Task: estimate the PBE+D4 result for copper indium ditelluride (CuInTe<sub>2</sub>) (C2/m) (biaxially strained by -0.5% in the (100) plane).
Answer: average volume per atom 24.4 A^3/atom
Experiment gives unstrained CuInTe2 (I-42d) a volume of 29.33 Å³/atom (diffraction).

Q: What does PBE+D3(BJ) give for AlPN2 (P-6m2)?
A: The average volume per atom is 12.2 A^3/atom.